DFT results

compound  space group  case  functional  remark  result  observed
Mo2S3Se  Cm  -  HSE06@PBE  -  computed bandgap energy 1.17 eV  Mo2S3Se (alloy, P63/mmc): optical gap 1.79 eV (1 layer, photoluminescence)
CuGaSeTe  I212121  (001) in-plane biaxial strain of +3%  LDA  -  volume per atom 23.8 Å³/atom  -
BaSrTi2Se6  P4/mmm  -  MACE-MPA-0 (machine-learned potential)  -  volume per atom 25.5 Å³/atom  -
LiBiZr2O6  Pmm2  -  PBEsol  -  volume per atom 14.0 Å³/atom  -
Fe2PtNi  Cmmm  -  LDA  -  E_form -0.07 eV per atom  -
ordered Si1.5Ge1.5N4  Pm  (001) in-plane biaxial strain of +1%  HSE06@PBE  -  computed bandgap energy 4.42 eV  -
WMoP2Br2  P-6m2  4 GPa  LDA  -  D(E) averaged from about 0.2 eV below to about 0.2 eV above EF 0.808 states/eV per atom  -
BaCd3O4  Pm-3m  -  PBE  -  lattice parameter along the a axis 5.048 Å; volumetric mass density 6.954 g cm⁻³; mean distance to the closest neighbouring atom 2.524 Å  -
NaCl-type GaN  -  uniaxial ε_[111] = +1.6%, ε⊥ = 0  r2SCAN  -  effective mass of electrons 0.24 m_0  unstrained GaN (wurtzite, P63mc): electron mass 0.2 m_e (300 K)
Na6ZnSn2  C2/m  -  optB88-vdW  -  E_form -0.21 eV per atom  -
Ca3ZnO4  Pm-3m  -  SevenNet-l3i5 (machine-learned potential)  -  Hill shear modulus 69.66 GPa; Hill-averaged Young's modulus 174.5 GPa; c11 210.9 GPa; c12 70.74 GPa; c44 69.38 GPa  -
HfZrGe2O8  I-4m2  -  PBE  -  effective mass of electrons 0.49 m_0  -
Rb4PtPdF12  R-3m  (0001) in-plane biaxial strain of -2.4%  PBE  -  volume per atom 18.6 Å³/atom  -
Ta4FeS8  F-43m  -  HSE06  -  magnetization M 0.31 μB per atom  -
Cu2InGaO4  P-3m1  -  LDA  -  lowest zone-centre optic mode frequency (negative when imaginary) 45.55 cm⁻¹  -
spinel MgCr2O4  -  -1.6% [111] uniaxial strain  PBEsol  not the ground state  lattice parameter along the a axis 8.311 Å; volumetric mass density 4.451 g cm⁻³; mean distance to the closest neighbouring atom 1.972 Å; min. Mg–1NN distance 1.959 Å; distance from magnesium to the furthest atom in its first coordination sphere 1.973 Å; average Poisson strain 0.458 %  unstrained MgCr2O4 (Fd-3m): a = 8.336 Å (powder X-ray diffraction of crushed crystal); unstrained MgCr2O4 (spinel, Fd-3m): density 4.43 g/cm³ (given as specific gravity)
CoV2S2Se2  Cm  -0.5% biaxial strain in the (001) plane  LDA  -  D(E) averaged from about 0.2 eV below to about 0.2 eV above EF 0.666 states/eV per atom; energy relative to the unstrained structure 0.640 meV atom⁻¹; direction-averaged in-plane stress σip (positive for tension) -1.335 GPa  -
YIn2Cu3O6  C2/m  uniaxial ε_[001] = +2.4%, ε⊥ = 0  PBEsol  -  mean distance to the closest neighbouring atom 1.941 Å; min. In–1NN distance 2.211 Å; distance from indium to the furthest atom in its first coordination sphere 2.214 Å  -
GaAlAsSb  P3m1  -  optB88-vdW  -  c44 26.59 GPa  -
ZrTiSe2Te2  P2/m  -2.4% biaxial strain in the (001) plane  PBE+D3(BJ)  -  distance from selenium to the furthest atom in its first coordination sphere 2.652 Å; strain component in the direction normal to (001) 1.216 %  -
Cd2Hg2S3Te  P3m1  -  LDA  -  volume per atom 26.3 Å³/atom  -
HfTiZr2O8  P-42m  +3% [001] uniaxial strain  PBE  -  lattice parameter along the a axis 5.058 Å; c-axis length 5.241 Å; volumetric mass density 6.647 g cm⁻³; mean distance to the closest neighbouring atom 2.006 Å; min. O–1NN distance 1.874 Å; average Poisson strain -0.838 %  -
Bi3SbTe6  -  2D form, both in-plane lattice constants changed by +0.8%  HSE06@PBE  -  computed minimum direct band gap 1.522 eV  -
LaAgZn  P-6m2  +2% [11-20] uniaxial strain  RPBE  -  volume per atom 25.0 Å³/atom  -
InAl2BN4  Pm  -  HSE06  -  computed minimum direct band gap 3.413 eV  -
Sn3SSe2  Immm  -  PET-MAD-S 1.6 (machine-learned potential)  without LO-TO splitting  maximum zone-center phonon frequency (no LO-TO splitting) 162 cm⁻¹  -
AlTaS4  Cmmm  -2% [100] uniaxial strain  PBEsol  -  lattice parameter along the a axis 7.850 Å; cell parameter along the b axis 8.447 Å; c-axis length 3.463 Å; volumetric mass density 4.862 g cm⁻³; mean distance to the closest neighbouring atom 2.359 Å; min. S–1NN distance 2.303 Å  -
β-InSe  P63/mmc  -  vdW-DF-cx  -  computed minimum direct band gap 0.312 eV  band gap 1.34 eV (as the energy of the lowest free exciton, at 17 K, by optical absorption, on a single crystal)
laurite (RuS2)  -  uniaxial ε_[111] = -4.5%, ε⊥ = 0  HSE06@PBE  -  computed bandgap energy 1.46 eV  unstrained RuS2 (Pa-3): band gap 1.22 eV (single crystal, optical absorption)
Ge2CO6  C222  -  PBE  -  E_form -1.22 eV per atom  -
CaRu2P2  I4/mmm  -  PBEsol  -  ρλ figure of merit for c-axis transport 13.32 10⁻¹⁶ Ω m²  -
AlPb2NbO6  Pmm2  cell parameters taken from ScPb2NbO6  PBEsol  -  hole effective mass mh* harmonically averaged over directions 0.642 m_0  -